Compound, Symmetry, Case, lab value, Theory, Remark, Result
Ti₃GeS₄O, P-6m2, -, -, GGA-PBEsol, doubtful: it includes the strain energy of another functional's geometry, formation energy -1.0 eV per atom
rubidium fluosilicate (Rb₂SiF₆), Fm-3m, "under uniaxial strain of +1% in the [111] direction, other dimensions fixed", -, HSE06@PBE, -, calculated band gap 9.5 eV
trigonal Se, P3121, +2% uniaxial strain along [11-20], unstrained Se (P3221): smallest direct gap = 1.95 eV (at an unstated temperature), LDA, doubtful: it relaxed to a cell whose proportions differ from the given one's by over 8%, calculated smallest direct gap 0.308 eV
PtGe4STe4, Cm, -, -, rVV10, -, mean distance from the Pt site to its 3 nearest neighbours 2.574 Å
lithium metagermanate (Li₂GeO₃), Cmc2₁, -1.6% (001) biaxial strain, -, GGA-PBEsol, -, longest distance from Li to its first shell of neighbours 2.089 Å; strain normal to the (001) plane 1.131 %
Au3In4Sn2, P-3m1, P-3m1 order with 67% unlike pairs, -, PET-OMat-S (machine-learned potential), -, lowest optical phonon at the zone centre (negative if imaginary) 26.65 cm⁻¹
ZnIn₆GeN₈, P3m1, shear strain of +1.12% between the [1-100] and [0001] directions, -, HSE, -, calculated band gap 0.6 eV
D022 VNi3, I4/mmm, -0.5% uniaxial strain along [001], -, GGA-PBEsol, -, "density of states within about 0.2 eV of the Fermi level 0.654 states/eV per atom; mean Fermi velocity 2.745 10⁵ m/s; energy relative to the unstrained cell 0.209 meV/atom; uniaxial stress, positive in tension -1.138 GPa"